Calculated properties

1. Cu4Ge2S2TeSe3 (P1, triclinic): DFT-PBEsol volume 21.0 Å³ per atom
2. magnesium zinc molybdenum oxide Mg3ZnMo4O16 (C2, monoclinic): hybrid DFT (HSE06) calculated band gap 3.97 eV
3. barium iridium oxide Ba2Ir3O9 (I23, cubic): DFT (LDA) (remark: doubtful: it includes the strain energy of another functional's geometry) formation energy -1.87 eV per atom
4. zirconium titanium tantalum silicide ZrTiTa3Si4 (P21, monoclinic): hybrid DFT (HSE06) calculated band gap 0.00 eV
5. SrAu2Ga2Sn (P-3m1), (11-20) surface, 6.8 Å film: DFT-PBEsol surface energy 0.73 J/m²
6. strontium tin oxide Sr2SnO4 (Cmce, orthorhombic), Pd_Sn, on 1 of 4 sublattice sites: r2SCAN-L calculated widest gap near the Fermi level 1.886 eV, calculated gap between filled and empty levels 1.886 eV; vs expt.: undoped Sr2SnO4 (Cmce): optical gap = 4.6 eV (roughly, at an unstated temperature, by optical absorption)
7. Hf4AuZn3 intermetallic (Pmm2, orthorhombic), Hf_Zn^{0} (site 1 of 3), 32 atoms/cell: DFT-PBEsol density of states within about 0.4 eV of the Fermi level 0.890 states/eV per atom
8. KMg2Zn2Bi3 intermetallic (R-3m, rhombohedral): DFT (r2SCAN) volume 30.2 Å³ per atom
9. Cs2TaF2Br4 (C2/m, monoclinic): r2SCAN+SOC density of states within about 0.4 eV of the Fermi level 0.302 states/eV per atom
10. tantalum niobium vanadium nitride Ta4NbVN6 (P-6, hexagonal), neutral vanadium on the Ta site (site 3 of 3), 36 atoms/cell: hybrid DFT (HSE06) density of states within about 0.4 eV of the Fermi level 0.102 states/eV per atom
11. Ba3NiRu2Ir3Sb6 (F222): DFT (r2SCAN) volume 24.9 Å³ per atom
12. titanium zinc antimonide Ti8ZnSb2 (C2/m, monoclinic), (001) surface, 12.7 Å thin film: DFT-PBEsol work function 3.78 eV